First-principles data

[r2SCAN+D3(BJ)] 3R-indium(II) selenide, Se-site Nb (site 1 of 2), 1 out of 14: calculated max. energy gap near EF = 0.259 eV, calculated energy gap between occupied and unoccupied states = 0.000 eV; vs measured: undoped InSe (layered bulk crystal, polytype not specified, R3m): band gap = 1.35 eV (optical transmission)
[DFT-LDA] Sc6RuP2 (10-10) surface (P-62m, #189), slab thickness = 6.2 Å: E_vac − EF = 2.42 eV
[DFT (PBEsol)] Ge6SSe3Te2 (P1, #1), Te-site As (site 2 of 2), 1 out of 8: a-axis lattice constant = 4.060 angstrom, b lattice parameter = 7.882 angstrom, c = 8.871 angstrom, mean dopant-site bond length (CN = 6) = 2.730 angstrom, ΔV_atom/V_atom = -1.447 %
[DFT (r2SCAN)] CaIr2Sn2 (110) surface (P4/nmm, #129), slab thickness = 4.4 Å (remark: doubtful): DOS near EF (about ±0.2 eV) = 0.423 states/eV per atom